Task: estimate the r2SCAN meta-GGA result for tetragonal PtPd6Au [P4/mmm].
Answer: unit-cell edge length a 3.945 Å, length of lattice vector c 7.872 Å, ρ 13.97 g/cc and mean nearest-neighbor separation 2.770 Å

Task: estimate the DFT (PBEsol) result for tetragonal BeHgSiSe4 [I-4].
Answer: θD from the mean sound velocity 242.4 K

Task: estimate the r2SCAN meta-GGA result for hexagonal Ca9Te2SeC9 [P-62m] (remark: doubtful).
Answer: electron effective mass 1.19 mₑ

Q: What does HSE06+D3(BJ) give for Al2In4N3As3 [Amm2]?
A: The average DOS within approximately ±0.4 eV of the Fermi level is 0.078 states/eV per atom.

Q: What does r2SCAN meta-GGA give for triclinic Ba8Cu3Pd3Zn2 [P1]?
A: The E_form is -0.3 eV atom⁻¹.

Task: estimate the r²SCAN+D3(BJ) result for C18H12N6NiS4 [P-1] (at 4 GPa).
Answer: maximum first-shell bond length around carbon 1.399 Å and change in cell volume -14.34 %

Task: estimate the DFT (PBEsol) result for cubic VCo [Pm-3m].
Answer: calculated band-gap energy 0.0 eV

Experimentally, unstrained YN (Fm-3m) has a smallest direct gap of 1.45 eV (powder, optical absorption edge).
Q: What does DFT-LDA give for rock salt yttrium nitride (-1% uniaxial strain along [001]) (remark: doubtful: the gap is so narrow that the bands may be crossed or inverted)?
A: The calculated direct gap Eg,dir is 0.422 eV.

Task: estimate the DFT (PBEsol) result for orthorhombic WV2C [Cmcm] (+1% uniaxial strain along [100]).
Answer: average DOS within approximately ±0.2 eV of the Fermi level 0.480 states/eV per atom, energy difference ΔE with respect to the unstrained lattice 1.222 meV atom⁻¹ and uniaxial stress (tension positive) 3.606 GPa

Task: estimate the r2SCAN meta-GGA result for rhombohedral Mn3Cr5Fe3Si5 [R3m] (+1.5% biaxial strain in the (0001) plane) (remark: doubtful).
Answer: near-EF spin polarization 23.01 %, highest spin moment of any atom 3.064 μ_B, energy difference ΔE with respect to the unstrained lattice 41.43 meV atom⁻¹ and mean in-plane stress (negative in compression) 1.139 GPa

Q: What does r2SCAN meta-GGA give for orthorhombic TaCo6Ag5 [Cmmm]?
A: The magnetization M is 0.8 μ_B/atom.

Task: estimate the PET-MAD-S 1.6 (machine-learned potential) result for tetragonal V2Au3 [I4/mmm].
Answer: bulk modulus K 159 GPa

Q: What does HISS give for tetragonal VMnAl2 [P4/mmm] (-3% biaxial strain in the (001) plane)?
A: The average DOS within approximately ±0.2 eV of the Fermi level is 0.292 states/eV per atom, the near-EF spin polarization is -56.63 % and the highest spin moment of any atom is 3.450 μ_B.

Task: estimate the DFT (PBEsol) result for tetragonal Ti2TaNbNi2Ge10 [I4/mmm].
Answer: lowest Γ-point phonon frequency excluding acoustic modes (imaginary reported as negative) -90.12 cm⁻¹

Q: What does PBEsol+DMFT give for tetragonal Ti5Co4Ag [P4/mmm]?
A: The maximum long-time d-shell magnetic moment in the paramagnetic phase is 0.414 μ_B, the largest instantaneous d-electron local moment is 1.688 μ_B and the quasiparticle mass enhancement 1/Z is 1.516.

Q: What does DFT (PBEsol) give for AgRhGeS4 [Imma]?
A: The atomic volume is 18 A^3/atom.